At the DFT-LDA level, PtTe2 (P-3m1) (+0.5% uniaxial strain along [11-20]) shows an electronic DOS in a window of about ±0.2 eV centered on the Fermi energy of 0.426 states/eV per atom, an average Fermi velocity of 6.014 10⁵ m/s, a ΔE vs. the undeformed cell of 0.154 meV per atom and an applied uniaxial stress (σ > 0 for tension) of 0.508 GPa.
At the r2SCAN+rVV10 level, AuCdAs (P3m1) shows an electronic DOS in a window of about ±0.2 eV centered on the Fermi energy of 0.354 states/eV per atom and an average Fermi velocity of 8.679 10⁵ m/s.
At the DFT (PBEsol) level, Li2SOH2 (Pmn2_1, orthorhombic) shows an aggregate shear-wave velocity VS of 2.663 km/s and a Debye temperature from elastic wave velocities of 403.4 K.
At the HISS level, BaSrZn (F-43m, cubic) (remark: without LO-TO splitting) shows a highest phonon wavenumber at q = 0 (without LO–TO splitting) of 94 cm⁻¹.
According to RS-DDH, Mg2SeI2 (P-3m1, trigonal) has a calculated minimum direct band gap of 4.237 eV.
According to rigid-ion Morse (force field), ordered Mg0.5Zn0.5O (P-4m2, tetragonal) (+2% [001] uniaxial strain) has a ΔE vs. the undeformed cell of 0.607 meV per atom and an applied uniaxial stress (σ > 0 for tension) of 0.870 GPa.
At the DFT (r2SCAN) level, Li2TlGaTe4 (I-4, tetragonal) (uniaxial ε_[001] = +2%, ε⊥ = 0) shows a ΔE vs. the undeformed cell of 1.550 meV per atom and an applied uniaxial stress (σ > 0 for tension) of 0.765 GPa.
According to PET-OMat-S (machine-learned potential), Y3HfCu2 (P4/mmm, tetragonal) (remark: without LO-TO splitting) has a highest phonon wavenumber at q = 0 (without LO–TO splitting) of 146 cm⁻¹.
At the N12 level, RbAu3Si (R3m, rhombohedral) shows a K0 of 65 GPa.
According to EAM (force field), A15 Ta3Au (Pm-3n, cubic) (+1% [001] uniaxial strain) has a ΔE vs. the undeformed cell of 1.260 meV per atom and an applied uniaxial stress (σ > 0 for tension) of 2.125 GPa.
According to DFT (r2SCAN), Ti2ZrAl5 (I4/mmm) has a mean atomic volume of 17 Å3/atom.
Experimentally, unstrained Cu2GeS3 (Cc) has a band gap of 1.59 eV (exciton photoluminescence). At the hybrid DFT (HSE06) level, copper germanium sulfide (Imm2, orthorhombic) (with the lattice vectors of Cu2GeSe3) (remark: doubtful) shows a calculated minimum direct band gap of 0.251 eV.
At the DFT-LDA level, Ga3Al2P2Sb3 (R3m, rhombohedral) shows a mean atomic volume of 25 Å3/atom.
At the GFN1-xTB (tight binding) level, ordered Ge0.1Sn0.9 (R3m, rhombohedral) (remark: without LO-TO splitting) shows a highest phonon wavenumber at q = 0 (without LO–TO splitting) of 226 cm⁻¹.
At the hybrid DFT (HSE06) level, silver hexafluoroantimonate (R-3, rhombohedral) shows an elastic stiffness constant C33 of 10.87 GPa, an elastic stiffness constant C44 of 6.25 GPa, a Hill-averaged Poisson ratio of 0.167, a longitudinal wave speed cL in a polycrystal of 1.555 km/s, an aggregate shear-wave velocity VS of 0.983 km/s and a Debye temperature from elastic wave velocities of 119.4 K.
At the hybrid DFT (HSE06) level, HfZrRh2P2 (R3m) (remark: doubtful: it includes the strain energy of another functional's geometry) shows a formation energy from the elements of -1.3 eV per atom.